At the SevenNet-0 (machine-learned potential) level, NaMgBN2 in I-4m2 shows a formation energy of -0.74 eV atom⁻¹.
According to hybrid DFT (HSE06), NiGe (nickel monogermanide) in P6₃/mmc, hexagonal has a mean atomic volume of 13.7 Å3/atom. Experiment gives NiGe (Pnma) a volume of 13.40 Å³/atom (diffraction).
At the r²SCAN-L level, Pt3In in Cmmm shows a DOS within ~0.2 eV of EF of 0.530 states/eV per atom and a mean Fermi velocity ⟨vF⟩ of 4.307 10⁵ m/s.
According to BEEF-vdW, CsLaMo₂O₈ in P3̄m1, trigonal has an electron band mass of 1.70 m₀.
According to optB88-vdW, Pb2Sn2S3Se in R3m has a formation energy of -0.64 eV atom⁻¹.
According to PBEsol+D3(BJ)+SOC, InGaAl₂P₂Sb₂ in P2, monoclinic (remark: doubtful: the gap is so narrow that the bands may be inverted) has an electron band mass of 0.13 m₀.
According to LDA+U, HgZn₄STe₄ in I4̄, tetragonal has a mean atomic volume of 25.9 Å3/atom.
According to hybrid DFT (HSE06), NaSnBr₃ (sodium tin tribromide) in Cmc2₁, orthorhombic has a calculated energy gap of 3.02 eV.